## hafnium(IV) silicate (F-43m, cubic), (001) biaxial strain, ε = -2.25%
GGA-PBE results
remark: without LO-TO splitting
top zone-centre optical mode: 1071 cm-1
expt.: unstrained HfSiO4 (I41/amd): highest zone-centre phonon 1018 cm⁻¹ (Raman spectroscopy)

## strontium zirconium tin oxide Sr3ZrSn2O9 (Cmmm, orthorhombic), ε_biax = +2% in the (010) plane, all other strains zero
GGA-PBEsol results
elastic strain energy: 11.49 meV atom⁻¹
half-trace of the in-plane stress tensor (compression negative): 6.781 GPa